Formula  Space group  Method  Remark  Computed band gap [eV]  experimental value
TiZrBi2O7  P4_1  r2SCANh  -  3.84  -
LuYN2  R-3m  hybrid DFT (HSE06)  -  0.97  -
Al4InAs5  I-4m2  hybrid DFT (HSE06)  -  1.99  -
Zn6Ge5SiAs12  C2  hybrid DFT (HSE06)  -  1.19  -
Ta3CuCs4F22  P-1  hybrid DFT (HSE06)  -  4.29  -
Cr2SrO4  Pnma  hybrid DFT (HSE06)  -  4.50  -
AlNi4Si3  R3  DFT (r2SCAN)  -  0.00  -
UTl6O12  R-3  hybrid DFT (HSE06)  -  1.42  -
Cd3PbNa2O6  P3_112  hybrid DFT (HSE06)  -  1.80  -
Ti5Ca4N9  C2/m  DFT (r2SCAN)  -  0.00  -
LiBO2 (lithium metaborate)  P2_1  DFT (r2SCAN)  -  6.00  LiBO2 (P21/c): optical gap 7.56 eV (vacuum-UV transmission cutoff)
SnHf3N  Cmcm  DFT (r2SCAN)  -  0.00  -
Ca2Si5N8  Cc  DFT (r2SCAN)  -  3.80  optical gap 4.44 eV (monoclinic)
Nb5Ti4Li5SiO25  P1  hybrid DFT (HSE06)  -  3.81  -
Sn2CsAs3  P-4m2  hybrid DFT (HSE06)  -  0.00  -
Bi2ZrO4F2  Aea2  hybrid DFT (HSE06)  -  4.13  -
VO2F  Cc  DFT (r2SCAN)  -  2.08  -
SiSeS  Pna2_1  hybrid DFT (HSE06)  -  3.44  -
In2Y  I4_1/amd  DFT (r2SCAN)  -  0.00  -
ZrNiGe  P-62m  hybrid DFT (HSE06)  -  0.00  -
Be4ZnTe4Se  R3m  hybrid DFT (HSE06)  -  2.57  -
PbNb2O6  P-31m  G0W0 with spin-orbit coupling  -  3.45  -
zinc-blende GeSi  F-43m  HSE06 with spin-orbit coupling  -  1.02  Si0.5Ge0.5 (alloy, amorphous): optical gap 1.43 eV (film, hydrogenated a-Si,Ge:H, about 50 at.% Ge, magnetron sputtered, Tauc plot)
SnSb2Te4  R-3m  hybrid DFT (HSE06)  without spin-orbit coupling  0.35  -